Simulation summary

Rb2CuAuC4 (P4/mmm, tetragonal), 3 + 3 superlattice | PET-MAD-S 1.6 (machine-learned potential) | V/N: 25.5 Å^3/atom
La2Ir2Zn (Immm, orthorhombic) | DFT (PBEsol) | V/N: 21.3 Å^3/atom
Ga2SnBi2 (I4/mmm, tetragonal) | PBEsol+D3 | V/N: 24.8 Å^3/atom
Cr2Mn3Al (P4/mmm, tetragonal) | SOGGA | V/N: 11.0 Å^3/atom
Fe2RuRhPt2 (P4mm, tetragonal), 1 + 1 superlattice | r2SCAN meta-GGA (remark: not the ground state; doubtful) | V/N: 13.9 Å^3/atom
Ni4CuAu (P-3m1), 1 + 1 superlattice | SevenNet-l3i5 (machine-learned potential) | V/N: 12.5 Å^3/atom
Bi2TaVO8 (I-4m2, tetragonal), 1 + 1 superlattice | SevenNet-0 (machine-learned potential) | V/N: 15.5 Å^3/atom
Co2GaGe (Fm-3m, cubic) | PET-OMat-S (machine-learned potential) | V/N: 12.2 Å^3/atom
Li2Lu2Pd2SiGe (R3m, rhombohedral), 1 + 1 superlattice | HSE06 hybrid DFT | V/N: 16.2 Å^3/atom
ScSbIn2O6 (R3, rhombohedral), 1 + 1 superlattice | DFT (PBEsol) | V/N: 13.0 Å^3/atom
beta-CuCNS (P6_3mc, hexagonal) | DFT (PBEsol) | V/N: 16.6 Å^3/atom [expt.: CuCNS (Pbca): volume = 16.53 Å³/atom (diffraction)]
RbBaP (F-43m, cubic) | DFT (PBEsol) | V/N: 37.9 Å^3/atom
Pt2Rh2CuAl3 (Pmm2, orthorhombic), 2 + 2 superlattice | DFT (PBEsol) | V/N: 13.6 Å^3/atom
tetragonal dichromium boride | HSE06 hybrid DFT | V/N: 9.1 Å^3/atom [expt.: volume = 9.67 Å³/atom (diffraction)]
Ti6SnPb (F4_132, cubic), 2 + 2 superlattice | MACE-MPA-0 (machine-learned potential) | V/N: 18.2 Å^3/atom
CuCNSe (P6_3mc, hexagonal) | r2SCAN-L | V/N: 19.8 Å^3/atom